Calculated properties

La$_{2}$Rh$_{4}$GaSn$_{3}$ (No. 21), Pb substituting for Sn (Pb$_\text{Sn}$) (4-fold site), 1 in 9 by r²SCAN => density of electronic states g(E) within roughly 0.4 eV on either side of the Fermi level 0.664 states/eV per atom
double perovskite UMgBa$_{2}$O$_{6}$, neutral Mg$_{U}$, 40 atoms per supercell, pure elements as reference by PBEsol => defect formation energy 11.72 eV
ScRhCoSi2 (I-4m2), neutral Si-on-Co antisite, 25-atom cell by PBEsol+DMFT => max. long-lived d moment (PM state) 0.169 μB, largest instantaneous d-electron local moment 1.375 μB
LaTi$_{2}$Rh$_{2}$ (No. 139) by r²SCAN => unit-cell edge length a 4.302 Å, lattice constant c 10.77 Å
InGa2Al2N5 (I4mm), (110) surface, 8.6 Å film by PBEsol => calculated VBM–CBM gap 0.81 eV
Ta$_{2}$TiC$_{3}$ (No. 47), neutral vacancy on the C sublattice (V$_\text{C}$) (site 1 of 4), 48-atom cell, from the pure elements by PBEsol => defect formation energy 0.72 eV
GeSi7 (R-3m), Sb substituting for Si (next to 6 Si), 1 in 28 by SCAN => density of electronic states g(E) within roughly 0.4 eV on either side of the Fermi level 0.435 states/eV per atom
Zr$_{3}$IrGa$_{5}$ (No. 189), (10$\bar{1}$0) surface, 11.5 Å film by BEEF-vdW (remark: doubtful: it includes the strain energy of another functional's geometry) => surface energy γ 1.40 J/m^2
NbPdCu$_{4}$ (No. 216), neutral vacancy on the Cu sublattice (V$_\text{Cu}$), 24-atom cell, from the pure elements by HSE06 (remark: doubtful: it includes the strain energy of another functional's geometry) => defect formation energy 0.61 eV
Li$_{2}$BaCd$_{2}$Ge$_{2}$ (No. 166) by r²SCAN => formation energy per atom -0.49 eV/atom
GaSiO3 (P-31m), (10-10) surface, 8.1 Å film by vdW-DF2 => E$_{vac}$ − E$_{CBM}$ 4.64 eV
zinc-blende ZnSe (F-43m), Ni substituting for Zn, 25% Ni by r²SCANh => total spin magnetic moment of the cell 2 μB
GaGeSb (No. 166), neutral Ga-on-Sb antisite (Ga$_\text{Sb}$), 24-atom cell, from the pure elements by PET-OMat-S (machine-learned potential) => defect formation energy 0.86 eV
CoSb2F12 (P-1), sheet, 1 layer by r²SCAN+rVV10 => formation energy per atom -2.43 eV/atom
Ge$_{11}$Si (No. 5), In substituting for Si (In$_\text{Si}$), 1 in 4 by r²SCAN (remark: doubtful) => energy of substitution 0.50 eV
La$_{5}$YNi$_{4}$Au$_{4}$ (No. 2) by HSE06 => V/N 23.6 Å³ per atom
K$_{2}$AgAuZrS$_{4}$ (No. 21) by MS1 (remark: doubtful: it includes the strain energy of another functional's geometry) => excess enthalpy over a mechanical mixture of C222 K$_{2}$Ag$_{2}$ZrS$_{4}$ and C222 K$_{2}$Au$_{2}$ZrS$_{4}$ 1.100 meV per atom
Rb$_{2}$NbBr$_{2}$I$_{4}$ (No. 12) by PBEsol => frequency of the lowest Γ-point optical mode (negative values denote imaginary frequencies) 23.00 cm^-1
Au2BrI, Zn substituting for Au in a sheet, 12.5% Zn by HSE06 => calculated largest spacing between adjacent energy levels near the Fermi level 1.264 eV, calculated highest occupied to lowest unoccupied eigenvalue gap 0.000 eV
C2NH8Br (P21/m) by LDA => calculated largest spacing between adjacent energy levels near the Fermi level 4.745 eV, calculated highest occupied to lowest unoccupied eigenvalue gap 4.745 eV
stannite Cu2HgGeS4 (I-42m), Au substituting for Ge, 1 in 4 by r²SCAN => unit-cell edge length a 5.490 Å, lattice constant c 10.65 Å, mean dopant-site bond length (CN = 4) 2.403 Å, relative change in volume per atom 0.889 %
SrCaZnAs$_{2}$ (No. 36) by LDA (remark: doubtful: it includes the strain energy of another functional's geometry) => formation energy per atom -1.02 eV/atom
Ta$_{2}$Mo$_{2}$S$_{5}$Se$_{3}$ (No. 156) by HSE06+D3(BJ) => density of electronic states g(E) within roughly 0.4 eV on either side of the Fermi level 0.302 states/eV per atom
InNbO$_{4}$ (indium niobate) (No. 12), Cd substituting for In (Cd$_\text{In}$), 1 in 6 by r²SCAN => unit-cell edge length a 13.32 Å, lattice constant b 3.903 Å, lattice constant c 6.982 Å, mean dopant-site bond length (CN = 6) 2.265 Å, relative change in volume per atom 1.004 %
Zr$_{3}$W$_{3}$N$_{4}$ (No. 5) by r²SCAN+SOC (remark: doubtful: it includes the strain energy of another functional's geometry) => formation energy per atom -0.83 eV/atom
Cs$_{2}$AgAs (No. 63), neutral vacancy on the Ag sublattice (V$_\text{Ag}$), 32-atom cell, from the pure elements by PBEsol => defect formation energy 1.30 eV
Ba2SrTaO6 (C2/m), (010) surface, 12.1 Å film by r²SCAN => mean nearest-neighbour (NN) spacing 2.160 Å, film thickness (nucleus to nucleus) 11.28 Å, shortest nearest-neighbor distance 1.885 Å
BaPdAg$_{2}$ (No. 166) by PBEsol => Debye temperature from elastic constants 177.9 K
columbite titania by GW (G0W0 from r²SCAN) => calculated largest spacing between adjacent energy levels near the Fermi level 4.106 eV, calculated highest occupied to lowest unoccupied eigenvalue gap 4.106 eV; vs experiment: TiO2 (Pbcn): band gap = 3.18 eV (powder, nanostructure, valence-loss EELS and UV-VIS diffuse reflectance)
Fe$_{3}$Co$_{3}$Ni$_{2}$ (No. 166) by PBEsol => density of electronic states g(E) within roughly 0.4 eV on either side of the Fermi level 1.348 states/eV per atom, spin polarisation of the electronic states near the Fermi level -26.28 %, maximum local spin moment 2.307 μB
FeCo$_{5}$Al$_{6}$ (No. 65), (010) surface, 18.0 Å film by r²SCAN+rVV10 => E$_{vac}$ − E$_{F}$ 4.92 eV
Nb$_{3}$B$_{4}$ (No. 12), Na substituting for Nb (Na$_\text{Nb}$) (12-fold site), 1 in 15 by HSE06 => density of electronic states g(E) within roughly 0.4 eV on either side of the Fermi level 0.181 states/eV per atom